{"compound": "Mo2S3Se", "space_group": "P3m1", "method": "PET-OMAD-S (machine-learned potential)", "remark": "doubtful: it includes the strain energy of another functional's geometry", "ΔEf [eV per atom]": -0.90}
{"compound": "PtHg4", "space_group": "Im-3m", "method": "SevenNet-0 (machine-learned potential)", "ΔEf [eV per atom]": -0.11, "expt.": "formation enthalpy = -9.1 kcal/mol"}
{"compound": "Cd4As2S", "space_group": "P3m1", "system": "-3% biaxial strain in the (0001) plane", "method": "r2SCAN", "density of states within about 0.2 eV of the Fermi energy [states/eV per atom]": 0.104}
{"compound": "SmRuSi", "space_group": "P4/nmm", "method": "LDA", "total magnetic moment per atom [μB/atom]": 2.06, "expt.": "saturation moment per atom = 0.05 μB (magnetization)"}
{"compound": "NiCuAl2", "space_group": "Imm2", "method": "PET-OMat-S (machine-learned potential)", "minimum optical phonon frequency ω_min at the Γ point (imaginary modes negative) [cm^-1]": 135.8}
{"compound": "Sn₃GeO₈", "space_group": "I-42m, tetragonal", "system": "pressurized to 15 GPa", "method": "PBE0", "calculated bandgap energy [eV]": 4.05}
{"compound": "Fe₄MnNb", "space_group": "P6₃mc, hexagonal", "method": "PBE", "density of states within about 0.4 eV of the Fermi energy [states/eV per atom]": 1.043, "spin polarization around the Fermi energy [%]": -2.30, "largest atomic spin magnetic moment [μ_B]": 3.447}
{"compound": "Bi₃AlGa₂", "space_group": "P-3m1, trigonal", "method": "PBE+D3(BJ)", "remark": "doubtful: the k-mesh, or the interpolation on it, may be too coarse", "density of states within about 0.2 eV of the Fermi energy [states/eV per atom]": 0.524}
{"compound": "VTe2", "system": "sheet", "method": "PBEsol", "remark": "doubtful", "density of states within about 0.2 eV of the Fermi energy [states/eV per atom]": 0.709, "largest atomic spin magnetic moment [μ_B]": 0.535}
{"compound": "SnHfNi₂O₆", "space_group": "R3, rhombohedral", "method": "PBE", "largest atomic spin magnetic moment [μ_B]": 1.585}
{"compound": "Zr₃HfO₈", "space_group": "Pmm2, orthorhombic", "system": "applied [100]–[010] shear of +6.75%", "method": "RPBE", "calculated direct gap Eg,dir [eV]": 3.935}
{"compound": "Ti₃ZrN₄", "space_group": "C2/m, monoclinic", "system": "(010) plane strained biaxially by +1%", "method": "MACE-MPA-0 (machine-learned potential)", "mean atomic volume [Å^3/atom]": 10.4}